First-principles data

C15 ZrZn₂ (No. 227), neutral vacancy on the zirconium sublattice, 24 atoms per supercell
functional: r²SCAN
density of states within about 0.4 eV of the Fermi level: 0.737 states/eV per atom

rhombohedral chromium(III) chloride, ultrathin sheet, 2-layer stack
functional: r²SCAN
largest spin moment on one atom: 2.958 μB

(001) CrB-type vanadium monoboride surface, film thickness 4.5 Å
functional: PW91
remark: doubtful: it includes the strain energy of another functional's geometry
surface energy: 3.82 J/m2

SnGe2Te3 (Cm)
functional: GGA-PBEsol
formation energy: -0.15 eV/atom

Sn₃S₄Se₂ (No. 164), arsenic replacing selenium, sublattice concentration 1/8
functional: vdW-DF2
remark: doubtful
net spin moment of the cell: 0.020 μB
largest spin moment on one atom: 0.007 μB

(110) 3C-silicon carbide surface, film thickness: 9.2 Å, termination: H
functional: HSE06@PBE
computed band gap: 2.98 eV
experiment: bulk SiC (F-43m): band gap = 2.3 eV

(001) B1 titanium carbide surface, film thickness 10.8 Å
functional: DFT-LDA
density of states within about 0.2 eV of the Fermi level: 0.159 states/eV per atom

(11-20) hexagonal MnNiGe surface, film thickness 4.1 Å
functional: DFT-LDA
density of states within about 0.2 eV of the Fermi level: 0.788 states/eV per atom
spin polarisation near the Fermi level: -36.28 %
largest spin moment on one atom: 3.621 μB

Zn₃S₂Se (No. 156), cadmium replacing zinc (site 6 of 6), sublattice concentration 1/18
functional: rSCAN
remark: doubtful: it includes the strain energy of another functional's geometry
substitution energy: 0.57 eV

(001) MoAlB MAB phase surface, film thickness 4.6 Å
functional: MACE-MPA-0 (machine-learned potential)
surface energy: 2.57 J/m2

HgIn (R-3m), (11-20) surface, 9.3 Å film
functional: GGA-PBE
mean distance to the nearest neighbour: 3.082 Å
distance between the film's outermost nuclei: 7.514 Å
shortest distance between two atoms: 3.048 Å

pyrite-type SiP2 (Pa-3), Ge substituting for Si, 1 in 8
functional: optB86b-vdW
density of states within about 0.4 eV of the Fermi level: 0.144 states/eV per atom